Calculated properties

crystal & space group & lab value & theory & remark & enthalpy of formation [eV per atom] \\
\hline
cobalt monogermanide & Pm-3m & - & SevenNet-l3i5 (machine-learned potential) & - & -0.10 \\
ZrZn2In & P4/mmm & - & rSCAN & doubtful: it includes the strain energy of another functional's geometry & -0.36 \\
SiGe3 & Cmcm & - & DFT-LDA & - & 0.02 \\
ScSbO4 & I-4 & - & SevenNet-l3i5+D3(BJ) (machine-learned potential) & - & -2.02 \\
Bi4O4TeSe & Cmmm & - & PBEsol+D3 & doubtful: it includes the strain energy of another functional's geometry & -1.00 \\
TaSi3C2Ge2 & P3m1 & - & PET-MAD-S 1.6 (machine-learned potential) & - & 0.30 \\
calcium subnitride & R-3m & - & MACE-MPA-0 (machine-learned potential) & doubtful: it includes the strain energy of another functional's geometry & -0.79 \\
bismuth oxyselenide & I4/mmm & formation enthalpy = -438 kJ/mol, or -0.907 eV per atom (give or take 0.035, at 298 K, from decomposition pressures) & DFT-LDA & - & -0.98 \\
ZnMgCl4 & Cmmm & - & DFT (PBE) & - & -1.44 \\
KSb2 & C2/m & - & r2SCAN meta-GGA & - & -0.40 \\
NbSc2NaO6 & P4mm & - & r2SCAN meta-GGA & doubtful: it includes the strain energy of another functional's geometry & -3.07 \\
AlTlH4 & P4/mmm & - & r2SCAN meta-GGA & doubtful: it includes the strain energy of another functional's geometry & 0.07 \\
SnBiAuPd3 & P3m1 & - & RPBE & - & -0.26 \\
HoMnAl4 & Cmcm & - & DFT (PBE) & - & -0.30 \\
Ru2Hf2AsP & P-6 & - & MACE-MPA-0 (machine-learned potential) & - & -0.94 \\
Ag3InO2 & Pmma & - & MACE-MPA-0 (machine-learned potential) & - & -0.28 \\